DFT results

AM05 run on MnFeCo2Pt2Ni2 (P4/mmm) finished: calculated band gap = 0.00 eV
HSE06@PBE run on 3R-MoS2 (R3m) finished: calculated band gap = 1.23 eV
PBE+D3(BJ) run on orthorhombic tridymite (SiO2) (C2221), +1% biaxial strain in the (001) plane finished: calculated band gap = 5.91 eV; vs experiment: unstrained SiO2 (amorphous): band gap 8.9 eV (approximate)
LDA (VWN) run on Mn2Te3 (R-3) finished: calculated band gap = 0.00 eV
HSE06@PBE run on O2SnZn (Cm) finished: calculated band gap = 2.24 eV
PBE0@PBE run on BePS4Y3 (P-43m), -4.5% biaxial strain in (001), no Poisson relaxation finished: calculated band gap = 3.03 eV
HSE06@PBE run on cubic BaZrO3 (Pm-3m), +3% biaxial strain in the (001) plane finished: calculated band gap = 4.72 eV; vs experiment: unstrained BaZrO3 (cubic perovskite, Pm-3m): band gap 5.3 eV
PBEsol0 run on ordered Cd0.8Hg0.2S (I-4m2) finished: calculated band gap = 2.04 eV
GGA-PBEsol run on O9Pb3TiZr2 (Cmmm) finished: calculated band gap = 2.49 eV
PBE0@PBE run on ordered Mg0.5Zn0.5Al2O4 (F-43m) finished: calculated band gap = 7.12 eV
HSE06@PBE run on BeCd3S2Se2 (P3m1), under biaxial strain of -0.5% in the (11-20) plane finished: calculated band gap = 1.82 eV
HSE03 run on MgS4Sc2 thiospinel, constrained to the MgIn2S4 lattice finished: calculated band gap = 2.45 eV; vs experiment: unstrained MgS4Sc2 (Fd-3m): band gap 3.0 eV (powder, 300 K, optical)
GGA-PBE run on Cs2O (R-3m), under biaxial strain of -1% in the (0001) plane finished: calculated band gap = 0.57 eV; vs experiment: unstrained Cs2O (R-3m): band gap 2.0 eV
GGA-PBE run on Cd7S2Se5 (Immm), Immm order with 43% unlike pairs finished: calculated band gap = 0.00 eV
GGA-PBE run on HgMo4Pb (C2/m), pressurized to 3 GPa finished: calculated band gap = 0.00 eV
r2SCAN+rVV10 run on ordered In0.25Ga0.75Se (P3m1), +2.4% axial strain in the [11-20] direction finished: calculated band gap = 0.92 eV
DFT-LDA run on NZr (Fm-3m), constrained to the NbN lattice finished: calculated band gap = 0.00 eV; vs experiment: unstrained NZr (NaCl type, Fm-3m): band gap 0 eV (a metal, no gap)
optB86b-vdW run on AgInSe (P4/mmm), constrained to the InNaSe lattice finished: calculated band gap = 0.00 eV
r2SCANh run on Hf2PtNiGe2 (P-4m2) finished: calculated band gap = 0.75 eV
GGA-PBEsol run on BiS2Tl (R-3m), -3.6% axial strain along [11-20] at fixed cross-section finished: calculated band gap = 0.00 eV; vs experiment: unstrained BiS2Tl (R-3m): band gap 0.4 eV
HSE run on O6SnSr2Ti (Fm-3m) finished: calculated band gap = 4.81 eV
HSE06@PBE run on beta-GaS (P63/mmc), under biaxial strain of -1.6% in the (0001) plane finished: calculated band gap = 2.37 eV; vs experiment: unstrained GaS (P63/mmc): band gap 2.5 eV
HSE run on Hf2S3Se3Ti (Cm), under biaxial strain of -0.75% in the (001) plane finished: calculated band gap = 0.83 eV
GGA-PBEsol run on AlHfPd (F-43m) finished: calculated band gap = 0.00 eV